Measurements on the (110) surface of CdTe (F-43m) find an ionisation energy of 5.78 eV ((110) face). Measurements on CdTe (F-43m) find an electron affinity of 4.28 eV. Calculations on a zinc-blende CdTe(110) slab with HSE06, as a correction to r²SCAN+rVV10 yield an IP_HSE06 of 5.76 eV and a HSE06 electron affinity of 4.24 eV.
Calculations on a ScSnO(102) slab (space group P4/nmm, tetragonal) with r2SCAN (remark: on (102), N next to Sc and Sn, H to Sc) yield a r2SCAN final-state (FS) energy of NH₃ split into neighbouring adsorbates of -1.46 eV.